crystal	case	measured	functional	calculated minimum direct band gap [eV]
tetragonal LiBO2	under uniaxial strain of -1.5% in the [001] direction	unstrained LiBO2 (P21/c): optical gap = 7.56 eV (vacuum-UV transmission cutoff)	HSE06@PBE	9.311